Ru$_3$CuAl$_6$ (C2), substitutional Mn impurity at the Cu site (Mn$_{\mathrm{Cu}}$), 1 in 4; DFT-r2SCAN; electronic density of states near the Fermi level (within about 0.4 eV): 0.325 states/eV per atom
Ru$_2$CoAl$_3$ (P4/nmm), (100) surface, 8.3 Å film; DFT-PBEsol; mean NN distance: 2.502 angstrom; slab thickness d between the centres of the outermost atoms: 6.284 angstrom; shortest interatomic contact: 2.451 angstrom
AgCd2GaSe4 (Cm), (010) surface, 4.2 Å film; HSE03; calculated smallest direct gap: 2.506 eV; vs measured: bulk AgCd2GaSe4 (Pmn21): band gap 1.7 eV (293 K, optical absorption edge)
In$_5$P$_2$Sb$_3$ (Imm2); DFT-r2SCAN; cell volume per atom: 31.1 A^3/atom
Sr$_2$CaAl$_9$ (R$\bar{3}$m), substitutional Y impurity at the Sr site (Y$_{\mathrm{Sr}}$), 1 in 8; DFT-HSE06; ΔE$_{sub}$: -0.69 eV
Nb4PtRh11 (I4/mmm); AM05 (remark: doubtful: the average over energy may be far from the value at the Fermi level itself, and can even change the other way); electronic density of states near the Fermi level (within about 0.4 eV): 0.624 states/eV per atom
Sc$_2$RuZn$_2$ (I4/mmm); DFT-HSE06 (remark: doubtful: it includes the strain energy of another functional's geometry); formation energy: -0.53 eV atom⁻¹
Au2Ag12In5, (100) film, about 13 Å thick (on the ordered crystal's own axes), with Al for the outermost In; DFT-PBEsol; workfunction: 4.35 eV
Cd$_3$S$_2$Te (P3m1), neutral antisite Cd on the Te sublattice (Cd$_{\mathrm{Te}}$), 24-atom cell, from the pure elements; mBEEF (remark: doubtful: it includes the strain energy of another functional's geometry); ΔE$_f$: 2.84 eV
NiO$_2$F (C222$_1$), (110) surface, 7.9 Å film; DFT-r2SCAN; ionization energy: 5.68 eV
SrCu2Sn (R-3m), (11-20) surface, 4.4 Å film; DFT-PBEsol; ionization energy: 3.30 eV
SrCuGe (P4/nmm), neutral antisite Sr on the Cu sublattice (Sr$_{\mathrm{Cu}}$), 24-atom cell, from the pure elements; DFT-r2SCAN; ΔE$_f$: 1.94 eV